Calculated properties

crystal; space group; theory; result; experimental value
Tl2Ca2O5; Cmcm; DFT-r2SCAN; average volume per atom 14.0 A^3/atom; -
Co5Zr; F-43m; DFT-PBE; formation enthalpy -0.15 eV/atom; -
bismuthinite (Bi2S3); Pnma; r2SCAN+rVV10; "density ρ 6.81 g/cc; energy relative to competing phases -83 meV per atom; crystal binding energy relative to isolated atoms 3.32 eV/atom"; density = 6.78 g/cm³ (bismuthinite, natural mineral), cohesive energy = 1393.7 kJ/mol, or 2.8889 eV per atom (298.15 K, enthalpy of atomisation at 298 K)
Au7P10I; P-62m; DFT-r2SCAN; "density ρ 7.96 g/cc; energy relative to competing phases 15 meV per atom; crystal binding energy relative to isolated atoms 3.46 eV/atom"; -
Bi2ThO4Se; P4/mmm; DFT-HSE06; computed direct band gap 1.49 eV; -
NaMn2CuAs2; Pmmn; DFT-r2SCAN; magnetic moment 0.00 μB/atom; -
SrY2Te4; P2/m; DFT-r2SCAN; electronic dielectric permittivity ε_el (r2SCAN meta-GGA) 6.78; -
Lu2O4Ra; Cmcm; DFT-r2SCAN; electronic dielectric permittivity ε_el (r2SCAN meta-GGA) 4.14; -
Cl5Cs3I2Sn2; I4/mmm; DFT-HSE06; magnetic moment 0.00 μB/atom; -
NaBeP; P63/mmc; DFT-PBE; magnetic moment 0.00 μB/atom; -
lithium iron(III) oxide (LiFeO2); I-42d; PBE+U; formation enthalpy -1.93 eV/atom; LiFeO2 (cubic, Fm-3m): formation enthalpy = -769 kJ/mol, or -1.993 eV/atom (298 K)
barium nickel vanadate (BaNi2V2O8); R-3; r2SCAN+U; average volume per atom 12.7 A^3/atom; volume = 12.58 Å³/atom (diffraction)